Simulation summary

| compound | space group | system | theory | remark | E$_{vac}$ − E$_{CBM}$ [eV] | measured |
|---|---|---|---|---|---|---|
| zhangpeishanite (BaFCl) | - | (1 0 0) facet, 4.4 Å thick film | HSE06@PBE | - | 1.55 | - |
| In$_{3}$NAs$_{2}$(1 0 0) slab | Imm2 | 8.0 Å thick film | PBE+D3(BJ) | - | 4.26 | - |
| WMoS$_{3}$Se | Cm | two-dimensional (2D) nanosheet, number of layers: 1 | r2SCAN+D3(BJ) | doubtful | 4.24 | - |
| hexagonal ZnSe(10$\bar{1}$0) slab | - | 10.3 Å thick film | DFT-PBEsol | - | 3.95 | ZnSe (F-43m): electron affinity = 4.1 eV |
| GeSiO$_{4}$(0 0 1) slab | P2$_{1}$ | 21.1 Å thick film | HSE06@PBE | - | 4.69 | - |
| GaAlNP(11$\bar{2}$0) slab | P3m1 | 5.2 Å thick film | DFT-r2SCAN | - | 4.06 | - |
| MgZnO2 | R3m | (11-20) surface, 6.5 Å film | HSE03 | - | 3.15 | - |
| orthorhombic GeS | - | two-dimensional (2D) nanosheet, number of layers: 1 | HSE06@PBE | - | 3.02 | GeS (Pnma): electron affinity = 4.11 eV (photoemission ionisation energy minus band gap) |
| LaNbO$_{4}$(0 0 1) slab | I4$_{1}$/a | 5.7 Å thick film | DFT-PBEsol | - | 2.63 | - |
| NiBr$_{2}$ | - | point defect Te$_{Br}$ in a sheet, on 1 of 24 sublattice sites | DFT-HSE06 | doubtful | 5.65 | - |
| Pt$_{2}$TeS$_{3}$ | - | two-dimensional (2D) nanosheet | HSE06@PBE | - | 4.22 | - |
| InGaNAs | P3m1 | (11-20) surface, 7.5 Å film | DFT-PBEsol | - | 4.52 | - |